DFT results

When ordered Cs0.5Rb0.5CaSb (space group P4mm) is calculated with PBEsol, the volume is 40.9 Å³/atom.
We ran r2SCAN+D3(BJ)-ATM on ordered Zn0.5Hg0.5S (space group Pmn2_1) and found that its volume is 22.6 Å³/atom.
When Zn6S3Se2Te (space group P3m1) is calculated with r2SCAN+rVV10, the volume is 21.8 Å³/atom.
When Ba2Ta2O7 (space group Imma) is calculated with PET-MAD-S 1.6 (machine-learned potential), the volume is 14.8 Å³/atom.
When HfZrSnN (space group P-6m2) is calculated with r2SCAN-L, the volume is 17.0 Å³/atom.
We ran PBEsol on CoIn (space group Pm-3m) and found that its volume is 14.4 Å³/atom.
When Ti3CuZn2 (space group P4/mmm) is calculated with r2SCAN+rVV10, the volume is 14.8 Å³/atom.
When KClF6 (space group R-3) (uniaxially strained by +0.75% along [11-20]) is calculated with PBEsol, the volume is 14.8 Å³/atom.
We ran PET-OMat-S (machine-learned potential) on NaLi2BiI6 (space group R3) ((0001)-plane biaxial strain: +3%) and found that its volume is 38.2 Å³/atom.
In experiments on InN (P63mc), the volume is 15.39 Å³/atom (diffraction). When InN (space group P63/mmc) is calculated with r2SCAN, the volume is 13.0 Å³/atom.
When WPt2Cu (space group P4/mmm) is calculated with EAM (force field), the volume is 14.7 Å³/atom.
When Ba2CuIn (space group Fm-3m) is calculated with PET-OMAD-S (machine-learned potential), the volume is 33.4 Å³/atom.
When BiFeB2O6 (space group R-3) is calculated with r2SCAN+rVV10 (remark: not the ground state), the volume is 10.7 Å³/atom.
When TiNb (space group Pm-3m) is calculated with MS2, the volume is 17.2 Å³/atom.
When ordered GaP0.375As0.5Sb0.125 (space group Pm) is calculated with r2SCAN, the volume is 22.5 Å³/atom.
Measurements on unstrained BAs (F-43m) find a volume of 13.63 Å³/atom (diffraction). We ran GFN1-xTB (tight binding) on wurtzite boron arsenide ((10-10)-plane biaxial strain: -0.5%) and found that its volume is 13.0 Å³/atom.
We ran HISS on Sc2PBi (space group P6_3/mmc) (under 0.5 GPa pressure) and found that its volume is 22.4 Å³/atom.
When TiHf2NbC4 (space group Pmm2) is calculated with r2SCAN+SOC, the volume is 11.6 Å³/atom.
When Ba2SrAs2 (space group P-3m1) is calculated with PBEsol, the volume is 35.2 Å³/atom.
In the lab, ZrPdSn (F-43m) shows a volume of 21.05 Å³/atom (diffraction). We ran r2SCAN on ZrPdSn (space group F-43m) and found that its volume is 21.4 Å³/atom.
Experimentally, unstrained Bi2O3 (Pccn) has a volume of 17.62 Å³/atom (293 K, diffraction). We ran MACE-MPA-0 (machine-learned potential) on ε-Bi2O3 (space group Pccn) (+3% biaxial strain in the (100) plane) (remark: doubtful: it relaxed to a cell whose proportions differ from the given one's by over 8%) and found that its volume is 20.9 Å³/atom.
We ran PBEsol on Ca3MgO4 (space group Cmmm) (uniaxially strained by +0.8% along [001]) and found that its volume is 12.6 Å³/atom.
We ran LDA on Ti2Cr (space group Cmcm) (under 8 GPa pressure) and found that its volume is 13.4 Å³/atom.
Experimentally, unstrained Mg2NF (I41/amd) has a volume of 11.00 Å³/atom (diffraction). We ran PBEsol on Mg2NF (space group I41/amd) (-2% biaxial strain in the (110) plane) and found that its volume is 10.6 Å³/atom.